DFT results

α-yttrium dicarbide; PBEsol+SOC; average volume per atom: 13.5 Å³ per atom; vs experiment: volume = 13.95 Å³/atom (diffraction)
FeCo15Ni4 in P4/mmm, at 5 GPa; r2SCAN; density of states N(E) averaged over approximately E_F ± 0.4 eV: 0.864 states/eV per atom; spin polarization near E_F: -68.87 %; maximum local spin moment: 2.804 μ_B
monoclinic Sr2Ag2SeTeF2 in Cm; PBEsol; average volume per atom: 20.6 Å³ per atom
TiO2-II in Pbcn; HSE06+BSE; binding energy of the lowest zero-momentum exciton: 0.340 eV; energy of the first bright exciton: 3.854 eV; index of refraction n at a wavelength of 589 nm accounting for electron-hole attraction: 2.759; vs experiment: TiO2 (phase not stated): refractive index = 2.49 (at 760 nm); TiO2 (rutile, P42/mnm): exciton binding energy = 4 meV
rhombohedral CeGaO3 (cerium gallate) in R-3c; SevenNet-l3i5 (machine-learned potential); lowest Γ-point phonon frequency excluding acoustic modes (imaginary reported as negative): -41.90 1/cm
Ba2NiPtS6 in P3m1; PBEsol; average volume per atom: 21.6 Å³ per atom
hexagonal RhGa2Al6 intermetallic in P-62m; MGGAC; density of states N(E) averaged over approximately E_F ± 0.2 eV: 0.242 states/eV per atom
monoclinic Pt5Cu7 intermetallic in Cm; TM; density of states N(E) averaged over approximately E_F ± 0.4 eV: 0.632 states/eV per atom